Computed values

With DFT-PBE, we obtain for C2Si (P3m1) ((0001)-plane biaxial strain: -3.6%) a volume of 8 Å³/atom.

Calculations on BaPbZr2O6 (Pmm2) with MACE-MPA-0 (machine-learned potential) yield a volume of 15 Å³/atom.

With SevenNet-0 (machine-learned potential), we obtain for Ga2Al3As4Sb (R3m) a volume of 25 Å³/atom.

In experiments on Cs2Cu2TiSe4 (P42/mcm) at ambient pressure, the volume is 27.08 Å³/atom (153 K, diffraction). Calculations on Cs2Cu2TiSe4 (P42/mcm) (1.5 GPa) with DFT-PBEsol yield a volume of 25 Å³/atom.

With DFT-PBEsol, we obtain for VTiC2 (P-6m2) a volume of 9 Å³/atom.

With PET-OMat-S (machine-learned potential), we obtain for BeZn3Te4 (P3m1) a volume of 28 Å³/atom.

With DFT-PBEsol, we obtain for CdZn2STe2 (Cm) a volume of 27 Å³/atom.

With PET-OMat-S (machine-learned potential), we obtain for ordered Zr0.5Ti0.5Si2 (F222) (uniaxial strain ∥ [010]: +0.8%) a volume of 16 Å³/atom.

With PET-OMAD-S+D3(BJ) (machine-learned potential), we obtain for ordered Mg0.375Zn0.625O (Pm) (uniaxial strain ∥ [001]: +2%) a volume of 12 Å³/atom.

Calculations on Rb2NaFeSi2 (Ibam) with DFT-PBE yield a volume of 35 Å³/atom.

Calculations on Sr2Mn2GeO7 (P-421m) with PBE+U yield a volume of 16 Å³/atom.

When AlN (P63mc) is measured, the volume is 10.43 Å³/atom (diffraction). With LAK, we obtain for 2H-AlN a volume of 10 Å³/atom.

Calculations on WMo3Se3Te5 (Pm) ((001)-plane biaxial strain: -3%) with r2SCAN+D3(BJ) yield a volume of 23 Å³/atom.

Calculations on ordered InTe0.5Se0.5 (Cm) with PBE+D3(BJ) yield a volume of 28 Å³/atom.

With DFT-PBE, we obtain for ReMoO6 (P6/mmm) a volume of 15 Å³/atom.

In experiments on NiSi (Pnma) at ambient pressure, the volume is 12.09 Å³/atom (diffraction). Calculations on NiSi (F-43m) (at 12 GPa) with PET-OMat-S (machine-learned potential) yield a volume of 15 Å³/atom.

Experimentally, unstrained Sb2Te3 (R-3m) has a volume of 31.24 Å³/atom (diffraction). With PBE+D3, we obtain for Sb2Te3 (R-3m) (uniaxial strain ∥ [11-20]: +4.5%) a volume of 33 Å³/atom.

Calculations on CuAlC2O6 (R-3) ((0001)-plane biaxial strain: -1.5%) with DFT-PBEsol yield a volume of 9 Å³/atom.

Calculations on TlInP2 (P4/mmm) with DFT (LDA) yield a volume of 22 Å³/atom.

Calculations on cubic NaGeI3 with PET-OMat-S (machine-learned potential) yield a volume of 42 Å³/atom.

In experiments on LaB6 (Pm-3m), the volume is 10.26 Å³/atom (diffraction). Calculations on LaB6 (Pm-3m) with DFT (r2SCAN) yield a volume of 10 Å³/atom.

Calculations on Pt4GeSi3 (Cmc21) (-0.5% biaxial strain in the (001) plane) with DFT-PBE yield a volume of 16 Å³/atom.

Calculations on Lu2FeGa3 (P63/mmc) with DFT-PBE yield a volume of 19 Å³/atom.

Calculations on B2AlSb3 (Imm2) with DFT-PBEsol yield a volume of 21 Å³/atom.

Calculations on Li2Al2SiGe3O12 (P1) (uniaxial strain ∥ [100]: -1.6%) with PET-OMat-S (machine-learned potential) yield a volume of 11 Å³/atom.

In the lab, unstrained ZrSiO4 (I41/amd) shows a volume of 10.99 Å³/atom (diffraction). Calculations on ZrSiO4 (I41/amd) (uniaxial strain ∥ [001]: -0.75%) with DFT-PBEsol yield a volume of 11 Å³/atom.

Calculations on TaMoC2 (R-3m) ((10-10)-plane biaxial strain: +3.6%) with PET-OMat-S (machine-learned potential) yield a volume of 11 Å³/atom.

Experimentally, KTaO3 (Pm-3m) has a volume of 12.69 Å³/atom (298 K, diffraction). Calculations on perovskite KTaO3 (initially R3c) with DFT (LDA) yield a volume of 12 Å³/atom.

Calculations on WNb6 (Fmmm) with DFT-PBEsol yield a volume of 17 Å³/atom.

Calculations on Sn2Si4C5Ge (P3m1) ((0001)-plane biaxial strain: +1.5%) with PET-OMat-S (machine-learned potential) yield a volume of 14 Å³/atom.

With PW91, we obtain for TiTa2NbSi8 (Pmm2) a volume of 15 Å³/atom.

Calculations on ordered In0.5Ga1.5O3 (Cm) ((001)-plane biaxial strain: +1.5%) with GFN1-xTB (tight binding) yield a volume of 12 Å³/atom.